orthorhombic Cs₂S₃ (Cmc2₁) was studied in the RPA on the volume (on PBEsol's orbitals), where its V_0 (RPA) equals 34.01 Å³/atom. Experimentally, it has a volume of 34.21 Å³/atom (diffraction). Within PBE force theorem, Monte Carlo, tetragonal CsFeO₂ (I4̄2d) (transition: Néel) is found to have a T_N (magnetic force theorem) of 1614 K. rhombohedral SiBO₃ (R3̄c) was studied in PBE, where its calculated electronic band gap equals 0.00 eV. Within r2SCAN, rhombohedral HfTiCN (R3m) is found to have a calculated electronic band gap of 0.00 eV. Within r2SCAN, hexagonal Ru₂B (P6₃/mmc) is found to have a total magnetic moment per atom of 0.00 μ_B/atom. Cs2LiMn(CN)6 (Fm-3m) was studied in r2SCAN, where its total magnetic moment per atom equals 0.00 μ_B/atom. Within r2SCAN+rVV10, monoclinic Ac₂ThGeSe₃ (Cc) is found to have a ΔH_f of -1.86 eV per atom. monoclinic MgAc₂ZrO₆ (C2/m) was studied in r2SCAN, where its total magnetic moment per atom equals 0.00 μ_B/atom. LiPO2F2 (C2/m) was studied in rev-vdW-DF2, where its calculated direct gap E_g^dir equals 5.58 eV. Within an optimally tuned hybrid with spin-orbit coupling, BaGeH3 (C2/m) is found to have a calculated electronic band gap of 1.98 eV. orthorhombic BeGeN₂ (Pmc2₁) was studied in an optimally tuned hybrid (PBE-based), where its short-range HFX fraction α_SR (tuned) equals 25.2 % and its quadratic spread of the Wannier function used to tune the functional equals 1.33 Å². Within PBEsol+U+V, tetragonal RbCuF₄ (I4/mcm) (element: Cu) is found to have an average linear-response Hubbard U of 8.18 eV, a mean linear-response V (metal–ligand) of 1.32 eV and a d character of the VBM (PBEsol+U+V) of 4 %. cubic Mg₂NiGa (Fm3̄m) was studied in r2SCAN, where its total magnetic moment per atom equals 0.00 μ_B/atom. monoclinic V₂Br₅Cl (Cm) was studied in r2SCAN+U+rVV10, where its density equals 4.12 g/cm³ and its formation energy with respect to competing phases equals 3 meV per atom. orthorhombic Au₁₂S₃Br₄ (Fmm2) was studied in r2SCAN+rVV10, where its density equals 9.98 g/cm³ and its cohesive energy (E_coh) equals 3.24 eV per atom. monoclinic TbS₂ (P2₁/c) was studied in r2SCAN, where its ΔH_f equals -2.02 eV per atom. tetragonal Cs₃MnBr₅ (I4/mcm) was studied in HSE06, where its calculated electronic band gap equals 5.13 eV. tetragonal SrLa₂Ga₂O₇ (I4mm) was studied in PBE0, where its ΔH_f equals -2.82 eV per atom. Within r2SCAN, monoclinic CuFeO(PO₄) (C2/c) is found to have a total magnetic moment per atom of 0.00 μ_B/atom. Within r2SCAN, CaGeO3 (C2/c) is found to have a total magnetic moment per atom of 0.00 μ_B/atom. tetragonal Cs₂KAuF₆ (P4/m) was studied in r2SCAN, where its cell volume per atom equals 20.4 Å³/atom. Within r2SCAN, tetragonal Er₂RhPd (P4/mmm) (remark: 4f moments left out) is found to have a total magnetic moment per atom of 0.00 μ_B/atom. Within r2SCAN, orthorhombic Na₃FeO₂ (Fmmm) is found to have a maximum magnetic moment on an individual atom of 2.60 μB, a volume magnetization μ_0M of 0.00 T and a min(E_non-FM) − E_FM of -28 meV per magnetic atom. hexagonal MgCo₆Si₆ (P6/mmm) was studied in r2SCAN, where its cell volume per atom equals 11.6 Å³/atom. monoclinic PbSnF₄ (P2₁/m) was studied in r2SCAN, where its density equals 6.70 g/cm³ and its cohesive energy (E_coh) equals 4.04 eV per atom. Measurements on PbSnF4 (tetragonal, P4/nmm) find a density of 6.57 g/cm³ (X-ray density). Ba2Mn3O8 (C2/m) was studied in r2SCAN, where its density equals 5.37 g/cm³, its formation energy with respect to competing phases equals 78 meV per atom and its cohesive energy (E_coh) equals 5.21 eV per atom. Within r2SCAN, hexagonal LuAgSn (P6̄2m) is found to have a cell volume per atom of 22.5 Å³/atom. orthorhombic MgMn₂Ni₆ (Fmmm) was studied in r2SCAN+rVV10, where its ΔH_f equals -0.07 eV per atom. cubic perovskite CsCdF₃ was studied in HSE06, where its ΔH_f equals -2.56 eV per atom. Within r2SCAN, monoclinic Y₂NiOsO₆ (P2₁/c) is found to have a cell volume per atom of 11.3 Å³/atom. orthorhombic Li₂Y₃CuSn₃ (Amm2) was studied in r2SCAN, where its ΔH_f equals -0.71 eV per atom. Within r2SCAN+U, cubic Sr₂CoNbO₆ (Fm3̄m) is found to have a calculated electronic band gap of 2.46 eV.